Simulation summary

* orthorhombic CFN (Imm2, #44): LDA (remark: doubtful) m_h* (harmonic average over directions) 2.997 m_0
* monoclinic Cu₂BiYTe₄ (P2/m, #10): PBEsol volume per atom 27.6 Å3/atom
* rhombohedral AlScY₂O₆ (R3̄, #148), uniaxial strain ε = +0.8% along [0001]: PBEsol average Poisson strain -0.099 %
* trigonal SnP₄S₇ (P3̄m1, #164): HSE06 calculated bandgap 0.00 eV
* tetragonal SiSn (I4̄, #82), biaxially strained by +1.6% in the (001) plane, cell otherwise fixed: GW (G₀W₀@HSE06) calculated bandgap 0.99 eV
* orthorhombic ZnHgMgTe₃ (Imm2, #44): HSE06 calculated bandgap 1.50 eV
* monoclinic Cu₄PtRh₃ (P2/m, #10): optPBE-vdW calculated bandgap 0.00 eV
* trigonal AlNiTlF₆ (P312, #149): PBEsol+DMFT largest local d moment surviving at long times in the paramagnet 1.931 μ_B, instantaneous d-shell moment (maximum over sites) 1.948 μ_B
* Cr4VSe8 (P-3m1): SevenNet-l3i5 (machine-learned potential) enthalpy of formation -0.56 eV/atom
* trigonal WHf₂Si₃C₆ (P3m1, #156): PBEsol DOS within ~0.4 eV of E_F 0.215 states/eV per atom
* triclinic magnesium pyrovanadate, +1% uniaxial deformation along [010], cell otherwise fixed: r2SCAN+rVV10 (remark: doubtful) m_h* (harmonic average over directions) 2.490 m_0
* tetragonal Pd₄CoY₅ (P4/mmm, #123): PET-OMat-S (machine-learned potential) enthalpy of formation -0.74 eV/atom
* monoclinic CdLiI₃ (C2/m, #12): HSE06+D3 calculated E_g^dir 3.628 eV
* CsCoCl3 (P63/mmc): LDA DOS within ~0.2 eV of E_F 0.941 states/eV per atom, spin polarization near E_F -99.88 %, maximum spin magnetic moment on a single atom 2.394 μ_B; vs measured: ordered moment = 3.11 μB (for Co, extrapolated to 0 K, by neutron diffraction, on a single crystal)
* monoclinic sodium octafluorotantalate (Na₃TaF₈) (C2/c, #15), under 8 GPa: evGW0@PBEsol calculated E_g^dir 10.20 eV
* scheelite-type CaMoO4 (I41/a), +1.6% biaxial strain in the (100) plane, other dimensions held: PBEsol CBM effective mass 2.54 m_0